DFT-r2SCAN predicts that orthorhombic Mg3Se2Te (Immm) has a volume of 22.4 Å³ per atom. DFT-PBEsol predicts that tetragonal Al6CuIrPt (P4mm) has a volume of 16.8 Å³ per atom. DFT-PBEsol predicts that rhombohedral Pb4S5Sn (R-3m) has a volume of 25.3 Å³ per atom. PBEsol+D3(BJ) gives InAl2C (P63/mmc) (at 4 GPa) a volume of 13.8 Å³ per atom. DFT-HSE06 gives orthorhombic Al4CO4 (Cmc21) (+2% biaxial strain in the (001) plane) a volume of 12.7 Å³ per atom. Experiment gives unstrained Al4CO4 (Cmc21) a volume of 12.46 Å³/atom (diffraction). SevenNet-0 (machine-learned potential) predicts that tetragonal Fe3Ni2 (P4/mmm) has a volume of 11.4 Å³ per atom. PET-OMAD-S (machine-learned potential) predicts that trigonal SZn (P3m1) (+1% biaxial strain in the (10-10) plane) has a volume of 19.4 Å³ per atom. In experiments on unstrained SZn (10-layer polytype, P63mc), the volume is 19.76 Å³/atom (diffraction). rev-vdW-DF2 predicts that Bi4Te3 (R-3m) has a volume of 35.0 Å³ per atom. DFT-r2SCAN predicts that LiZn2ScO4 (I-4) has a volume of 12.0 Å³ per atom. DFT-PBEsol predicts that orthorhombic CMn2 (Pnnm) (spins up-up-down-down) has a volume of 9.0 Å³ per atom. DFT-PBEsol predicts that monoclinic Au2Ni (C2/m) (at 8 GPa) has a volume of 14.2 Å³ per atom. SevenNet-l3i5 (machine-learned potential) predicts that tetragonal CrNi12Sn3 (P4/mmm) has a volume of 12.5 Å³ per atom. DFT-PBEsol gives tetragonal MoO4Sr a volume of 14.4 Å³ per atom. As measured, it has a volume of 14.59 Å³/atom (diffraction). DFT-PBEsol predicts that rhombohedral C5Hf2Nb2W (R3m) (at 3 GPa) has a volume of 11.2 Å³ per atom. PET-OMat-S (machine-learned potential) gives rhombohedral Mo2V3 (R-3m) (-1.5% uniaxial strain along [11-20]) a volume of 14.3 Å³ per atom. DFT-r2SCAN gives Ta9S8 (P1) a volume of 17.9 Å³ per atom. DFT-PBEsol gives cubic Ba2NiO6U (Fm-3m) a volume of 14.0 Å³ per atom. PET-OMAD-S (machine-learned potential) gives tetragonal AlMo5Si4 (P4/mmm) a volume of 14.0 Å³ per atom. GFN1-xTB (tight binding) gives Pd (Fm-3m) a volume of 15.8 Å³ per atom. As measured, it has a volume of 14.71 Å³/atom (diffraction). DFT (LDA) gives fcc Ar (Fm-3m) a volume of 30.0 Å³ per atom. DFT-r2SCAN gives orthorhombic Co4Ga3V (Cmmm) (Cmmm order with 42% unlike pairs) a volume of 11.7 Å³ per atom. DFT (LDA) gives tetragonal GePbPt5 (P4/mmm) a volume of 16.4 Å³ per atom. DFT-PBEsol gives orthorhombic As2Cr (Pnn2) (at 5 GPa) a volume of 16.2 Å³ per atom. BEEF-vdW predicts that trigonal Ga6S3Se2Te (P3m1) (+1% uniaxial strain along [1-100]) has a volume of 26.6 Å³ per atom. rVV10 predicts that monoclinic MoSe4V (Cm) has a volume of 20.8 Å³ per atom. DFT-PBEsol gives orthorhombic AgGeSm (Cmc21) a volume of 21.9 Å³ per atom. DFT-PBEsol predicts that tetragonal AgAlCuInTe4 (I-4) has a volume of 29.6 Å³ per atom. SevenNet-0+D3(BJ) (machine-learned potential) predicts that LaSc3O6 (Imm2) (-0.5% biaxial strain in the (010) plane) has a volume of 12.4 Å³ per atom. SCAN+rVV10 predicts that rhombohedral Sb4Te3 (R-3m) (-1.2% uniaxial strain along [0001]) has a volume of 31.1 Å³ per atom. Measurements on unstrained Sb4Te3 (R-3m) find a volume of 31.50 Å³/atom (293 K, diffraction). SevenNet-l3i5 (machine-learned potential) gives monoclinic In2N2OSZn2 (Pm) a volume of 16.3 Å³ per atom. r2SCAN+SOC gives hexagonal BaCd2Rh3 (P6/mmm) a volume of 20.5 Å³ per atom. PET-MAD-S 1.6 (machine-learned potential) predicts that In2Ga3AlAs6 (C222) (+3% biaxial strain in the (001) plane) has a volume of 25.4 Å³ per atom.